formula; space group; experimental value; method; remark; result
GeLa6Se5; C2/m, no. 12; -; r2SCAN+rVV10; -; "stiffness matrix element C44 60.3 GPa; stiffness matrix element C55 60.1 GPa; stiffness matrix element C66 41.5 GPa; stiffness matrix element C15 -26.1 GPa; stiffness matrix element C25 26.1 GPa; stiffness matrix element C35 0.3 GPa"
Nb4Ni5Sn5; I-4, no. 82; -; r2SCAN meta-GGA; -; "stiffness matrix element C11 228 GPa; stiffness matrix element C12 88.7 GPa; stiffness matrix element C13 89.7 GPa; stiffness matrix element C33 247 GPa; stiffness matrix element C44 71.7 GPa; stiffness matrix element C66 68.2 GPa"
MgPd9Y2; P4/mmm, no. 123; -; r2SCAN meta-GGA; -; "stiffness matrix element C11 173 GPa; stiffness matrix element C12 118 GPa; stiffness matrix element C13 122 GPa; stiffness matrix element C33 171 GPa; stiffness matrix element C44 71.6 GPa; stiffness matrix element C66 66.7 GPa"
EuNiF5; C2/c; -; r2SCAN+U; -; stiffness matrix element C46 -10.2 GPa
MgN2Sr2; Ibam, no. 72; -; r2SCAN meta-GGA; elastically unstable; "stiffness matrix element C11 119 GPa; stiffness matrix element C12 74.9 GPa; stiffness matrix element C13 44.2 GPa; stiffness matrix element C22 170 GPa; stiffness matrix element C23 40.2 GPa; stiffness matrix element C33 122 GPa"
2H-NbSe2; P63/mmc, no. 194; C11 106 GPa, C12 14 GPa, C13 31 GPa, C33 52 GPa, C44 19 GPa; r2SCAN+rVV10; -; "stiffness matrix element C11 152 GPa; stiffness matrix element C12 52.2 GPa; stiffness matrix element C13 11.3 GPa; stiffness matrix element C33 41.7 GPa; stiffness matrix element C44 12.6 GPa"
FeSc2SnO6; P1; -; r2SCAN+U; -; "stiffness matrix element C24 1.3 GPa; stiffness matrix element C25 4.0 GPa; stiffness matrix element C26 -3.3 GPa; stiffness matrix element C34 -1.7 GPa; stiffness matrix element C35 6.6 GPa; stiffness matrix element C36 -1.6 GPa"
MnO8P2V; P1, no. 1; -; r2SCAN+U; -; "stiffness matrix element C24 -5.7 GPa; stiffness matrix element C25 9.9 GPa; stiffness matrix element C26 -2.9 GPa; stiffness matrix element C34 -1.6 GPa; stiffness matrix element C35 16.1 GPa; stiffness matrix element C36 -1.3 GPa"
Ag2GaSbTe4; Fmm2, no. 42; -; r2SCAN+rVV10; -; "stiffness matrix element C44 10.4 GPa; stiffness matrix element C66 10.3 GPa"
C26H32N2O8; P-1; -; r2SCAN+rVV10; -; "stiffness matrix element C44 11.3 GPa; stiffness matrix element C55 8.0 GPa; stiffness matrix element C66 10.1 GPa; stiffness matrix element C14 -3.3 GPa; stiffness matrix element C15 2.5 GPa; stiffness matrix element C16 -3.3 GPa"
C4H6AgN3O3S; P-1, no. 2; -; r2SCAN+rVV10; -; "stiffness matrix element C24 -4.3 GPa; stiffness matrix element C25 2.1 GPa; stiffness matrix element C26 -5.5 GPa; stiffness matrix element C34 -10.9 GPa; stiffness matrix element C35 -3.1 GPa; stiffness matrix element C36 -2.0 GPa"
Al4BaO12Sb2; I4/m, no. 87; -; r2SCAN meta-GGA; -; stiffness matrix element C16 -33.8 GPa